formula & space group & case & theory & remark & result & experiment \\
\hline
barium aluminum germanide (BaAlGe) & P6̄m2, #187 & ε_biax = +2.25% in the (0001) plane & DFT-PBEsol & - & frequency of the lowest Γ-point optical mode (negative values denote imaginary frequencies) 48.73 cm^-1 & - \\
ReSSe & P-1 & - & HSE06@PBE & - & theoretical minimum direct band gap 1.721 eV & ReSSe (alloy, P-1): optical gap 1.39 eV (exciton peak in optical absorption) \\
InNbO₂S₂ & P2₁, #4 & ε_biax = +0.8% in the (001) plane & DFT-PBEsol & - & volume 15.9 Å^3/atom & - \\
Au-Cu-Ni-Sn compound AuCuNiSn & F4̄3m, #216 & - & DFT (LDA) & doubtful: it includes the strain energy of another functional's geometry & formation energy 0.08 eV atom⁻¹ & - \\
SrPbTi2O6 & Pmm2 & at 12 GPa & DFT-PBE & doubtful & electron effective mass m* 0.64 m0 & - \\
PbPdO2 & Imma & - & SevenNet-l3i5 (machine-learned potential) & - & formation energy -0.81 eV atom⁻¹ & - \\
yttrium scandium indium nitride (YSc₂In₂N₅) & R3m, #160 & under uniaxial strain of +1.5% in the [11̄00] direction & DFT-PBEsol & - & theoretical electronic band gap 0.69 eV & - \\
ordered Si₂.₅Ge₀.₅P₄ & Pm, #6 & under biaxial strain of +3% in the (010) plane, other dimensions fixed & PBE+D3 & - & near-Fermi-level density of states (DOS, window half-width ≈ 0.4 eV) 0.166 states/eV per atom & - \\
RuCo5 & P2/m & +1% uniaxial strain along [010] & revPBE & - & near-Fermi-level density of states (DOS, window half-width ≈ 0.2 eV) 1.352 states/eV per atom; degree of spin polarisation around EF -46.40 %; largest on-site spin moment 1.834 μ_B & - \\
GaAlAsSb & R3m, #160 & ε_biax = -0.8% in the (0001) plane & PET-OMat-S (machine-learned potential) & - & strain energy Es 1.282 meV per atom; average in-plane stress (σxx + σyy)/2 (tensile > 0) -0.942 GPa & - \\
YScBN₃ & Imm2, #44 & - & DFT-r2SCAN & - & mass per unit volume 4.350 g cm⁻³; average nearest-neighbour interatomic distance 1.931 Å; unit-cell parameter a 3.106 Å; length of lattice vector b 3.833 Å; unit-cell parameter c 11.97 Å; mean distance d_avg of the 6 nearest atoms from the B site 2.127 Å & - \\
cubic lead hafnate & - & - & DFT-PBEsol & - & volume 13.9 Å^3/atom & PbHfO3 (Pbam): volume 14.10 Å³/atom (100 K, diffraction) \\
SnGeSi & P3m1, #156 & under uniaxial strain of -2.4% in the [0001] direction & DFT-r2SCAN & - & unit-cell parameter a 4.191 Å; unit-cell parameter c 10.00 Å; mass per unit volume 4.789 g cm⁻³; average nearest-neighbour interatomic distance 2.510 Å; shortest Ge nearest-neighbour distance 2.430 Å; maximum first-shell bond length around germanium 2.585 Å & - \\
CuAu-ordered Ga2AsSb & P-4m2 & -1.2% biaxial strain in the (001) plane & DFT-PBEsol & - & volume 25.4 Å^3/atom & - \\
Au-In-Al compound AuInAl & F4̄3m, #216 & - & SevenNet-l3i5 (machine-learned potential) & - & formation energy -0.27 eV atom⁻¹ & - \\
Pb₃Ge₂Si & P3m1, #156 & at 0.5 GPa & DFT (LDA) & - & volume 28.5 Å^3/atom & - \\
Ba3AlAs3 & Cmce & +4.5% biaxial strain in the (001) plane & DFT-PBEsol & - & maximum first-shell bond length around aluminum 2.548 Å; lattice strain perpendicular to the (001) planes -2.220 % & - \\
Au₂BiAsO₈ & C2, #5 & under uniaxial strain of +3% in the [100] direction & DFT-PBE & - & electron effective mass m* 1.55 m0 & - \\
EuIr2B2 & Fddd & - & PBE+U & - & volume 15.4 Å^3/atom & volume 14.99 Å³/atom (diffraction) \\
nickel(II) sulfide & Fm3̄m, #225 & - & DFT-PBEsol & - & near-Fermi-level density of states (DOS, window half-width ≈ 0.4 eV) 0.745 states/eV per atom; largest on-site spin moment 0.000 μ_B & NiS (P63/mmc): ordered moment 1.5 μB (for Ni, just below the first-order magnetic transition) \\
Cs₆OBr₄ & R3̄c, #167 & under biaxial strain of +1.6% in the (0001) plane, other dimensions fixed & HSE06+D3(BJ) & - & theoretical minimum direct band gap 2.846 eV & - \\
ordered Sc₀.₅In₀.₅N & C2, #5 & - & WC & doubtful: it includes the strain energy of another functional's geometry & formation energy -0.92 eV atom⁻¹ & - \\
iron cobalt sulfide (FeCo₃S₈) & R3̄, #148 & ε_biax = -1% in the (0001) plane & HSEsol & - & net spin moment 0.25 μ_B/atom & - \\
In₂Al₅BN₈ & P3m1, #156 & at 3 GPa & DFT-PBE & doubtful & theoretical electronic band gap 0.94 eV & - \\
ordered InP₀.₆As₀.₄ & I4̄m2, #119 & - & PET-OMAD-S+D3(BJ) (machine-learned potential) & without LO-TO splitting & highest-frequency Γ mode without LO–TO splitting 328 cm^-1 & - \\
In4AlGaSb6 & P3m1 & -0.8% biaxial strain in the (0001) plane & PET-MAD-S 1.6 (machine-learned potential) & - & strain energy Es 1.253 meV per atom; average in-plane stress (σxx + σyy)/2 (tensile > 0) -0.760 GPa & - \\
indium gallium aluminum nitride (InGa₂Al₃N₆) & Cm, #8 & under uniaxial strain of +1% in the [001] direction & DFT-PBEsol & - & theoretical electronic band gap 1.90 eV & - \\
cobalt aluminide & R3̄m, #166 & - & DFT-PBEsol & - & near-Fermi-level density of states (DOS, window half-width ≈ 0.2 eV) 0.886 states/eV per atom; average Fermi velocity 3.450 10⁵ m/s; degree of spin polarisation around EF -33.69 %; largest on-site spin moment 0.710 μ_B; total energy with respect to the Cm structure 133.4 meV per atom & - \\
ordered In₀.₅Al₁.₅O₃ & R3, #146 & - & DFT-PBE & without LO-TO splitting & highest-frequency Γ mode without LO–TO splitting 685 cm^-1 & - \\
Cu₆SeTe₅ & P3m1, #156 & at 1.5 GPa & DFT-PBE & - & unit-cell parameter a 4.161 Å; unit-cell parameter c 18.75 Å; mass per unit volume 6.489 g cm⁻³; average nearest-neighbour interatomic distance 2.533 Å; average first-shell bond length around the Te site 2.585 Å & - \\
lanthanum lutetium aluminum oxide (LaLuAl₂O₆) & R32, #155 & +2% [0001] uniaxial strain, lateral dimensions fixed & HSE06@PBE & - & theoretical electronic band gap 7.16 eV & - \\
MgZnHf2O6 & Pmc21 & - & DFT-r2SCAN & - & theoretical electronic band gap 4.18 eV & - \\